Calculated properties

## YSiGeTaO8 (space group I-4m2, #119)
LDA results
volume: 11 Å^3/atom

## Y2HgP2Br2 (space group R3m, #160)
r²SCAN results
volume: 30 Å^3/atom

## CdCuPF (space group P-6m2, #187)
PET-MAD-S 1.6 (machine-learned potential) results
volume: 17 Å^3/atom

## W2MoSi4Ge2 (space group C2, #5), (001) biaxial strain, ε = -1.2%
PET-OMAD-S (machine-learned potential) results
volume: 14 Å^3/atom

## InNa3S2 (space group Pmmm, #47)
MACE-MPA-0 (machine-learned potential) results
volume: 29 Å^3/atom

## Ca2PtZn (space group Amm2, #38), -0.8% [010] uniaxial strain
GGA-PBE results
volume: 25 Å^3/atom

## Mg6S3Se2Te (space group P4/mmm, #123)
GGA-PBE results
volume: 20 Å^3/atom

## Sc2TaVO8 (space group I-4, #82), (001) biaxial strain, ε = -1.5%
GGA-PBEsol results
volume: 10 Å^3/atom

## InGa3Se2S2 (space group P3m1, #156), pressure: 1 GPa
PET-OMAD-S+D3(BJ) (machine-learned potential) results
volume: 22 Å^3/atom

## La2ScAlO6 (space group P4/mmm, #123), pressure: 8 GPa
CHGNet 0.3.0 (machine-learned potential) results
volume: 12 Å^3/atom

## RbMnF4 (space group P2_1/c, #14)
PBE+U results
volume: 16 Å^3/atom
expt.: volume 15.33 Å³/atom (293 K, diffraction)

## Cd2SeS (space group Pmn2_1, #31), (001) biaxial strain, ε = +1%
revPBE results
volume: 28 Å^3/atom